Simulation summary

1. AuSnSb (P3m1, No. 156), at 3 GPa: HSE06 hybrid DFT volume 23.8 Å³/atom
2. Hg2AgAlS4 (I-42m, No. 121): PET-OMAD-S (machine-learned potential) volume 22.9 Å³/atom
3. Zn3Cu (P63/mmc): PET-MAD-S 1.6 (machine-learned potential) volume 13.0 Å³/atom
4. Ga4P3Sb (I-42m, No. 121): PET-OMat-S (machine-learned potential) volume 22.9 Å³/atom
5. Ca2AsF (Pmmn, No. 59): r2SCAN meta-GGA volume 22.3 Å³/atom
6. FrRb3Br4 (Cmmm, No. 65): PET-MAD-S 1.6 (machine-learned potential) volume 44.9 Å³/atom
7. TiRu6P4 (P-6m2, No. 187): LAK volume 13.8 Å³/atom
8. V5Pd (Cmmm, No. 65), -1.5% uniaxial strain along [001]: r²SCAN+rVV10 volume 13.2 Å³/atom
9. AlAsTe2 (R3m): GGA-PBEsol volume 25.2 Å³/atom
10. N3Cl (Cmc2_1, No. 36), at 4 GPa: rVV10 volume 13.9 Å³/atom
11. LiIrSe2 (R-3m, No. 166), -1.5% biaxial strain in the (11-20) plane: PET-OMAD-S (machine-learned potential) volume 17.6 Å³/atom
12. NbIr7 (Fm-3m): GFN1-xTB (tight binding) volume 15.0 Å³/atom
13. CsKCd2As2 (P-3m1, No. 164): GGA-PBEsol volume 31.6 Å³/atom
14. Sc4GaN5 (Immm): GGA-PBEsol volume 10.9 Å³/atom
15. MgGaAlSe3Te (P1, No. 1): r2SCAN meta-GGA volume 27.4 Å³/atom
16. CuCrSe2 (R3m), at 15 GPa: HSE06 hybrid DFT volume 16.8 Å³/atom; vs measured: CuCrSe2 (R3m) at ambient pressure: volume 18.89 Å³/atom (diffraction)